{"compound": "Cs2SrMg2S4", "space_group": "C2/m", "method": "DFT (LDA)", "remark": "doubtful", "hole effective mass (harmonic mean over directions) [m₀]": 0.970}
{"compound": "CdAl4As4Te", "space_group": "R3m, #160", "method": "PET-OMat-S (machine-learned potential)", "softest optical mode frequency at q = 0 (negative if unstable) [1/cm]": 29.62, "average κL at 300 K [W/(m K)]": 8.097, "lattice thermal conductivity perpendicular to the c axis at 300 K [W/(m K)]": 10.86, "lattice thermal conductivity κL along c at 300 K [W/(m K)]": 2.581, "mean κ_lat of the monoisotopic crystal at T = 300 K [W/(m K)]": 8.125}
{"compound": "NiAl2", "space_group": "Fm-3m, #225", "method": "BLYP", "remark": "doubtful", "D(E) averaged from about 0.4 eV below to about 0.4 eV above EF [states/eV per atom]": 0.414}
{"compound": "SrCd5", "space_group": "P6/mmm, #191", "method": "DFT (PBEsol)", "ΔEf [eV per atom]": -0.2}
{"compound": "YZrAg2", "space_group": "Amm2, #38", "method": "HISS", "computed VBM–CBM gap [eV]": 0.0}
{"compound": "LiYPdPb", "space_group": "F-43m, #216", "system": "lattice parameters set to LiYPdSn values", "method": "DFT (r2SCAN)", "mean nearest-neighbour (NN) spacing [angstrom]": 2.908, "average of the 8 shortest interatomic distances from the Pb site [angstrom]": 2.908}
{"compound": "MoMn3Ge2C2", "space_group": "P3m1, #156", "method": "DFT (r2SCAN)", "ΔEf [eV per atom]": -0.1}
{"compound": "NbW4Mo", "space_group": "Amm2, #38", "method": "DFT (r2SCAN)", "lattice parameter along the a axis [angstrom]": 4.521, "lattice parameter b [angstrom]": 3.180, "unit-cell edge length c [angstrom]": 13.47, "ρ [g cm⁻³]": 15.84, "mean nearest-neighbour (NN) spacing [angstrom]": 2.733, "mean Nb–neighbor distance (8 nearest neighbors) [angstrom]": 2.771}
{"compound": "HfO2", "space_group": "Pca21", "experiment": "HfO2 (phase not stated): electronic permittivity 4 (from refractive index squared), refractive index 1.95 (infrared)", "method": "DFT (r2SCAN)", "mean electronic dielectric constant ε∞": 4.700, "static refractive index n(0) averaged over directions": 2.168}
{"compound": "BaRh3B2", "space_group": "P6/mmm, #191", "system": "biaxially strained by +1% in the (0001) plane", "method": "PBEsol+SOC", "computed VBM–CBM gap [eV]": 0.0}
{"compound": "ordered CuInS0.5Te1.5", "space_group": "C2, #5", "method": "MS1", "volume per atom [Å³/atom]": 28}
{"compound": "AlB2-type hafnium diboride", "space_group": "P6/mmm, #191", "experiment": "formation enthalpy -336.1 kJ/mol, or -1.161 eV/atom (298 K)", "method": "DFT (PBEsol)", "ΔEf [eV per atom]": -1.1}
{"compound": "ScAlN2", "space_group": "P4/mmm", "system": "+1.6% biaxial strain in the (001) plane", "method": "DFT (r2SCAN)", "computed lowest direct band-gap energy E_dir [eV]": 1.170}
{"compound": "In2Al2PAs3", "space_group": "P-4m2", "method": "PET-OMat-S (machine-learned potential)", "softest optical mode frequency at q = 0 (negative if unstable) [1/cm]": 57.05}
{"compound": "GeS2 (germanium(IV) sulfide)", "space_group": "P3121, #152", "system": "biaxially strained by -1.5% in the (0001) plane", "method": "hybrid DFT (HSE06)", "softest optical mode frequency at q = 0 (negative if unstable) [1/cm]": 60.77}
{"compound": "CuAl", "space_group": "P2/m, #10", "experiment": "CuAl (C2/m): volume 14.03 Å³/atom (diffraction)", "method": "rev-vdW-DF2", "volume per atom [Å³/atom]": 14}
{"compound": "MoSi5C6", "space_group": "P3m1, #156", "method": "PBEsol+DMFT", "largest local d moment surviving at long times in the paramagnet [μB]": 0.161, "largest instantaneous d-shell moment m_inst [μB]": 1.750, "mass enhancement m*/m": 1.128}
{"compound": "ScFBrI", "space_group": "R3m", "method": "RPA@r2SCAN", "ΔEf [eV per atom]": -2.4}
{"compound": "Co2NbSi2", "space_group": "I4/mmm, #139", "system": "lattice parameters set to Co2HfSi2 values", "method": "HSE12s", "remark": "without LO-TO splitting", "highest optical phonon frequency at Γ [1/cm]": 537}
{"compound": "CaPdO3", "space_group": "R-3", "method": "PET-OMat-S (machine-learned potential)", "GH [GPa]": 52.52, "Young's modulus E in the Hill approximation [GPa]": 138.4, "C11 [GPa]": 204.9, "C12 [GPa]": 125.6, "C13 [GPa]": 80.72, "C33 [GPa]": 172.1}
{"compound": "beta-molybdenum digermanide", "method": "optB88-vdW", "ΔEf [eV per atom]": 0.0}
{"compound": "MgMn2Hg2Te5", "space_group": "Imm2, #44", "method": "MACE-MPA-0 (machine-learned potential)", "remark": "not the ground state", "GH [GPa]": 13.48, "Young's modulus E in the Hill approximation [GPa]": 36.23, "νH": 0.344, "longitudinal acoustic velocity (polycrystalline average) [km/s]": 3.181, "polycrystalline shear wave velocity [km/s]": 1.552, "θD from the mean sound velocity [K]": 159.0}
{"compound": "LaYCu2O6", "space_group": "R32, #155", "method": "hybrid DFT (HSE06)", "ΔEf [eV per atom]": -1.9}
{"compound": "Cd5HgTe6", "space_group": "P31m, #157", "method": "hybrid DFT (HSE06)", "ΔEf [eV per atom]": -0.5}